Calculated properties

Formula & Symmetry & System & experiment & Method & Calculated E$_g$ [eV] \\
\hline
thallium gallium selenide(100) slab & I4/mcm & film thickness 4.0 Å & bulk TlGaSe2 (C2/c): band gap = 1.93 eV & MS1 & 1.0 \\
Ba2PdAg3Ga4 & P-4m2 & - & - & HSE & 0.0 \\
PtCa$_2$P & - & thin film exposing the (010) face, with a thickness of about 9 Å, orientation given in the ordered crystal's own axes & - & HISS & 0.0 \\
ullmannite-type IrSbSe & - & - & - & revM11 & 6.8 \\
Ru$_5$Cr$_8$ & - & thin film exposing the (10-11) face, thickness ~8 Å, Mo replacing the outermost Cr atoms & - & HSE & 0.0 \\
SnCa$_2$Te$_3$ & Immm & - & - & WC & 1.2 \\
Al$_5$Ag(10-10) slab & P-3m1 & film thickness 9.9 Å & - & r2SCAN+SOC & 0.0 \\
dinickel boride(311) slab & Fm-3m & film thickness 8.7 Å & bulk Ni2B (I4/mcm): band gap = 0 eV (metallic, no gap) & OFR2 & 0.0 \\
Ag$_3$Zr$_2$(110) slab & I4/mmm & film thickness 4.7 Å & - & DFT-LDA & 0.0 \\
SrIn2SnO6 & - & (11-20) film, about 11 Å thick (on the ordered crystal's own axes) & - & HSE & 3.3 \\
CrMo$_2$W(110) slab & P4/mmm & film thickness 4.3 Å & - & MS-PBEl & 0.0 \\
HgLiFrSe$_2$ & I-4m2 & - & - & r²SCAN & 1.2 \\
lanthanum lutetium oxide(10-11) slab & R-3 & film thickness 9.6 Å & LaLuO3 (Pnma): optical gap = 5.6 eV (at an unstated temperature, on a single crystal) & HSE12s & 4.0 \\
Ni$_2$ZrHfGe$_2$ & Pmn2$_1$ & - & - & HSE & 0.0 \\
Sr2NH & R-3m & - & - & HSE & 2.7 \\
AgRb$_5$O$_2$S & P4/mmm & - & - & LAK & 1.5 \\
Al$_3$InSb$_4$(010) slab & Cm & film thickness 4.4 Å & - & HSE12 & 2.2 \\
NiPtCo$_2$Fe$_2$(10-10) slab & P-3m1 & film thickness 14.0 Å & - & r²SCAN & 0.0 \\
WTa$_3$Se$_8$ & Cm & 2D sheet, 2 monolayers & - & HSE06+D3(BJ) & 0.0 \\
BiIn$_3$Se & P2$_1$/m & - & - & DFT-LDA & 0.0 \\
TlBeBr$_3$ & C2/m & - & - & HISS+SOC & 4.6 \\
GaHf$_2$N & R-3m & - & - & HSE & 0.0 \\
Bi$_4$Au$_4$O$_4$SeS$_3$ & Imm2 & - & - & GGA-PBEsol & 0.0 \\
disilver selenide & Pnma & - & Ag2Se (P212121): band gap = 0.07 eV (approximate) & HSE & 0.3 \\